With HSE, we obtain for Ga₂BiS₄ (P4/nnc, no. 126) a calculated minimum direct band gap of 3.44 eV.
With HSE, we obtain for CaSr₂As₂ (Ibam, no. 72) a calculated minimum direct band gap of 1.92 eV.
Calculations on RbNb2PS10 (Pc) with HSEsol yield a calculated minimum direct band gap of 2.50 eV, a bandgap calculated with spin–orbit coupling (SOC) of 2.50 eV, a crystal density of 3.04 g/cc and an energy above the convex hull of competing phases of -22 meV/atom.
With HSE, we obtain for ZnBa₂O₃ (C2/c, no. 15) a calculated minimum direct band gap of 4.44 eV, a bandgap calculated with spin–orbit coupling (SOC) of 4.43 eV, a crystal density of 6.15 g/cc and an energy above the convex hull of competing phases of -18 meV/atom.
With HSE, we obtain for Ag₂SiS₃ (P2₁/c, no. 14) a calculated minimum direct band gap of 2.72 eV.
With HSE, we obtain for Ga₃InN₄ (Cm, no. 8) a calculated minimum direct band gap of 2.18 eV and a bandgap calculated with spin–orbit coupling (SOC) of 2.18 eV. When Ga3InN4 (alloy, P63mc) is measured, the band gap is 2.55 eV (film, 105 nm, 295 K, optical transmission).
Calculations on Mo₂Ba₃O₇ (I4/mmm, no. 139) with r²SCANh yield a calculated minimum direct band gap of 1.19 eV, a bandgap calculated with spin–orbit coupling (SOC) of 1.12 eV, a crystal density of 6.70 g/cc and an energy above the convex hull of competing phases of -11 meV/atom.
With HSE, we obtain for YBi3S6 (R-3) a calculated minimum direct band gap of 2.36 eV and a bandgap calculated with spin–orbit coupling (SOC) of 1.71 eV.
Calculations on Zn₄Te₃Se (P4̄3m, no. 215) with HSE yield a calculated minimum direct band gap of 1.98 eV, a crystal density of 5.46 g/cc and an energy above the convex hull of competing phases of 18 meV/atom.
Calculations on Ti₂SrBa₂O₇ (Fmm2, no. 42) with HSE yield a calculated minimum direct band gap of 4.05 eV, a bandgap calculated with spin–orbit coupling (SOC) of 3.82 eV, a crystal density of 5.70 g/cc and an energy above the convex hull of competing phases of 21 meV/atom.
With HSE, we obtain for CoBa₂TeO₆ (P3̄m1, no. 164) a calculated minimum direct band gap of 3.29 eV.
With HSE, we obtain for CaSr₅O₆ (C2/m, no. 12) a calculated minimum direct band gap of 4.95 eV.
With HSE, we obtain for chalcopyrite CuAlS2 (I-42d) a calculated minimum direct band gap of 3.15 eV, a crystal density of 3.44 g/cc and an energy above the convex hull of competing phases of -89 meV/atom. Experimentally, it has a band gap of 3.4 eV and a density of 3.47 g/cm³ (chalcopyrite).
With HSE, we obtain for Ga₄GeSb₂Te (I4̄, no. 82) a calculated minimum direct band gap of 0.99 eV.
With HSE, we obtain for Ba₃Na₄P₄ (Immm, no. 71) a calculated minimum direct band gap of 1.05 eV, a crystal density of 3.64 g/cc and an energy above the convex hull of competing phases of 6 meV/atom.
Calculations on HgCuAgSiSe₄ (I4̄, no. 82) with HSE yield a calculated minimum direct band gap of 0.85 eV.